DFT results

Task: estimate the r2SCAN+D3(BJ) result for Re1 S1 Te1 (No. 160).
Answer: lattice parameter along the a axis 3.273 Å, c-axis length 20.23 Å, mass per unit volume 9.180 g/cm3 and mean distance to the closest neighbouring atom 2.492 Å

Q: What does PBE give for Lu1 O8 Sc1 Ta2 (No. 3) (uniaxial strain ∥ [001]: +1.5%)?
A: The lattice parameter along the a axis is 4.906 Å, the cell length b is 5.776 Å, the c-axis length is 5.294 Å, the mass per unit volume is 7.865 g/cm3, the mean distance to the closest neighbouring atom is 1.983 Å and the minimum distance from O to its nearest neighbors is 1.906 Å.

Task: estimate the PBEsol result for Co1 Si1 V1 (No. 62) ((001) in-plane biaxial strain of +3%).
Answer: lattice parameter along the a axis 6.068 Å, cell length b 3.625 Å, c-axis length 6.607 Å, mass per unit volume 6.304 g/cm3, mean distance to the closest neighbouring atom 2.329 Å and minimum distance from Co to its nearest neighbors 2.243 Å
Experiment gives Co1 Si1 V1 (Pnma) a = 5.941 Å (powder, Guinier X-ray diffraction, on the paper's own axes).

Q: What does PBEsol give for Sb2 Sn3 (No. 224)?
A: The lattice parameter along the a axis is 7.057 Å, the mass per unit volume is 5.665 g/cm3, the mean distance to the closest neighbouring atom is 3.056 Å, the minimum distance from Sb to its nearest neighbors is 3.056 Å and the maximum first-shell bond length around antimony is 3.056 Å.